{"compound": "YZrAu2", "space_group": "Amm2", "method": "r2SCAN meta-GGA", "product of resistivity and electron mean free path along the least favourable axis [×10⁻¹⁶ Ω m²]": 40.2}
{"compound": "Ba2PtRhN2", "space_group": "Pmmm", "method": "r2SCAN meta-GGA", "NN Pt–N separation [Å]": 1.91, "NN Rh–N separation [Å]": 1.91, "NN Ba–N separation [Å]": 2.83}
{"compound": "BiCu5S4", "space_group": "Pmmn", "method": "r2SCAN meta-GGA", "E_hull [meV per atom]": 98, "cohesive energy [eV atom⁻¹]": 3.54, "D_calc [g/cm3]": 5.87, "E_form (SOC) [eV atom⁻¹]": -0.160}
{"compound": "PdPtCuSb", "space_group": "F-43m", "method": "r2SCAN meta-GGA", "ħω_p [eV]": 6.32, "square root of the mean-square Fermi velocity [×10⁵ m/s]": 7.90, "ρ0 × λ [×10⁻¹⁶ Ω m²]": 10.1}
{"compound": "Lu2MgGe2", "space_group": "P4/mbm", "method": "r2SCAN meta-GGA", "size of the Mg NMR quadrupolar coupling CQ [MHz]": 1.51, "highest zero-field quadrupole resonance frequency of the Mg nuclei [MHz]": 0.453, "main component Vzz of the EFG tensor at Ge [×10²¹ V/m²]": 9.74, "asymmetry parameter of the electric field gradient at Ge": 0.71, "size of the Ge NMR quadrupolar coupling CQ [MHz]": 46.2, "highest zero-field quadrupole resonance frequency of the Ge nuclei [MHz]": 7.37}
{"compound": "Mn4O7F", "space_group": "Cc", "method": "r²SCAN+U", "magnetic moment on the fluorine atom [Bohr magnetons]": 0.03}
{"compound": "ordered Cs0.4Na0.6H", "space_group": "C2/m", "method": "r2SCAN meta-GGA", "energy separation between the two highest valence bands [eV]": 0.18}
{"compound": "KCd(CO3)F", "space_group": "P-6c2", "method": "HSE06 hybrid DFT", "computed smallest direct band-gap energy Eg,dir [eV]": 4.92, "computed SOC-corrected band gap [eV]": 4.92, "measured": "KCd(CO3)F (P-6m2): optical gap = 5.46 eV (powder, UV-vis diffuse reflectance), optical gap = 5.11 eV (powder, diffuse reflectance)"}
{"compound": "AlTe", "space_group": "P-3m1", "method": "r²SCAN+rVV10 shifted to the HSE06 gap", "zero-frequency electronic refractive index": 2.73, "ε∞": 7.44, "real part of the complex refractive index at 589 nm": 3.03, "double refraction at long wavelengths": 0.154, "birefringence Δn at 589 nm": 0.116, "direct-transition absorption onset at α = 1 × 10⁴ cm⁻¹ [eV]": 2.53}
{"compound": "CaIr2Ga2", "space_group": "P4/nmm", "method": "r2SCAN meta-GGA", "Im ε_inter at ħω = 0.5 eV": 59, "Im ε_inter at ħω = 0.75 eV": 43, "Im ε_inter at ħω = 1 eV": 36, "Im ε_inter at ħω = 1.25 eV": 29, "Im ε_inter at ħω = 1.5 eV": 27, "Im ε_inter at ħω = 2 eV": 22}
{"compound": "VS3O9", "space_group": "Cc", "method": "r²SCAN+U", "electron effective mass along a direction 21° from [101] [m0]": 29}
{"compound": "Li3Tl3VCl8", "space_group": "R-3m", "method": "r²SCAN+U+rVV10", "E_form [eV atom⁻¹]": -1.6}
{"compound": "Co3O2F4", "space_group": "P21/c", "method": "r²SCAN+U", "mean Bader charge on cobalt atoms [e]": 1.71, "mean Bader charge on oxygen atoms [e]": -1.05, "mean Bader charge on fluorine atoms [e]": -0.76}
{"compound": "NaCuZr2F11", "space_group": "P-1", "method": "r²SCAN+U", "total magnetic moment per atom [μB per atom]": 0.1}
{"compound": "YZrSb", "space_group": "P4/nmm", "method": "r²SCAN+rVV10", "density of states at the Fermi level with spin-orbit coupling [per eV per atom]": 0.70}
{"compound": "Y4SbS2", "space_group": "Cmcm", "method": "r2SCAN meta-GGA", "absorption cross section per unit volume of a small sphere in water from 400 to 700 nm [μm²/μm³]": 24, "absorption cross section per unit volume of a small sphere in water from 700 to 1350 nm [μm²/μm³]": 8.5}
{"compound": "Y2Sc3", "space_group": "R-3m", "method": "r2SCAN meta-GGA", "hyperbolic spectral bandwidth Δ(ħω) [eV]": 0.00, "avg. Im ε_inter for λ from 800 to 2500 nm": 29}
{"compound": "Rb2AuBi", "space_group": "Cmcm", "method": "r²SCAN + SOC", "SOC-induced valence-band spin splitting [meV]": 0.00, "linear spin-splitting coefficient for holes [eV Å]": 0.00, "spin-orbit-induced spin splitting in the conduction band [meV]": 0.00, "spin-splitting coefficient αCB [eV Å]": 0.00}
{"compound": "Sc4Ni2CuZn", "space_group": "R-3m", "method": "r2SCAN meta-GGA", "remark": "metallic, and in good metals electrons carry most of the heat", "B/G ratio": 2.42, "longitudinal sound velocity [km/s]": 5.46, "transverse sound velocity [km/s]": 2.82, "mean sound velocity vm [km/s]": 3.15, "characteristic Debye temperature Θ [K]": 368, "κph,min [W/mK]": 0.95}
{"compound": "SiAs4Te7", "space_group": "P-3m1", "method": "r²SCAN+rVV10", "shear modulus G [GPa]": 26.7, "elastic modulus (E) [GPa]": 64.8, "Poisson's coefficient ν": 0.22, "D_calc [g/cm3]": 6.17, "K [GPa]": 34.0, "Ranganathan–Ostoja-Starzewski anisotropy index": 1.8}
{"compound": "Li2BaMnV2O8", "space_group": "P-3", "method": "r²SCAN+U shifted to the HSE06 gap", "no(589 nm)": 2.09, "real part of the refractive index for E ∥ c at 589 nm": 2.08}
{"compound": "Rh(Se2O5)(SeO4)", "space_group": "Cc", "method": "r2SCAN meta-GGA", "atomic volume [A^3/atom]": 14}
{"compound": "MgAg5Au4", "space_group": "P-1", "method": "r2SCAN meta-GGA", "density of states at the Fermi level [per eV per atom]": 0.26}
{"compound": "RbS2IO8", "space_group": "C2/m", "method": "r2SCAN meta-GGA", "shear modulus G [GPa]": 6.4, "elastic modulus (E) [GPa]": 16.9, "Poisson's coefficient ν": 0.32, "D_calc [g/cm3]": 3.11, "K [GPa]": 9.8, "Ranganathan–Ostoja-Starzewski anisotropy index": 19}
{"compound": "Zr2Nb2Ru", "space_group": "I4/mmm", "method": "r2SCAN meta-GGA", "hyperbolic spectral bandwidth Δ(ħω) [eV]": 0.00, "avg. Im ε_inter for λ from 800 to 2500 nm": 48}
{"compound": "C3H6Br2Cu2N6", "space_group": "P21/m", "method": "r²SCAN+rVV10", "hole density-of-states effective mass [m0]": 7.7, "effective DOS Nv (T = 300 K) [cm⁻³]": 5.4e+20, "energy separation between the two highest valence bands [eV]": 0.00}
{"compound": "Mg4Mo2O9", "space_group": "C2/c", "method": "r²SCAN+U", "avg. Bader vol. (Mg) [Å^3]": 4.7, "avg. Bader vol. (Mo) [Å^3]": 9.5, "avg. Bader vol. (O) [Å^3]": 13.5}
{"compound": "Mn3In2Cl8", "space_group": "C2/m", "method": "r²SCAN+U+rVV10", "computed band-gap energy [eV]": 3.5}
{"compound": "NaScIn2I6", "space_group": "R3", "method": "r²SCAN+rVV10", "E_form [eV atom⁻¹]": -1.0}
{"compound": "HfTaMo", "space_group": "I4mm", "method": "r2SCAN meta-GGA", "density of states at the Fermi level with spin-orbit coupling [per eV per atom]": 1.20}
{"compound": "ZnCoON", "space_group": "P4/nmm", "method": "r²SCAN shifted to the HSE06 gap", "zero-frequency electronic refractive index": 2.69, "ε∞": 7.21, "real part of the complex refractive index at 589 nm": 3.08, "double refraction at long wavelengths": 0.207, "birefringence Δn at 589 nm": 0.257, "direct-transition absorption onset at α = 1 × 10⁴ cm⁻¹ [eV]": 2.47}
{"compound": "FeRhCu2", "space_group": "I-4m2", "method": "r2SCAN meta-GGA", "Im ε_inter at ħω = 0.5 eV": 26, "Im ε_inter at ħω = 0.75 eV": 23, "Im ε_inter at ħω = 1 eV": 30, "Im ε_inter at ħω = 1.25 eV": 35, "Im ε_inter at ħω = 1.5 eV": 35, "Im ε_inter at ħω = 2 eV": 25}